2H-SiC (P63mc), started as wurtzite by DFT (PBEsol) (remark: without LO-TO splitting) → maximum zone-center phonon frequency (no LO-TO splitting) 826 cm^-1 [expt.: SiC (3-layer polytype, F-43m): highest zone-centre phonon = 795 cm⁻¹ (Raman)]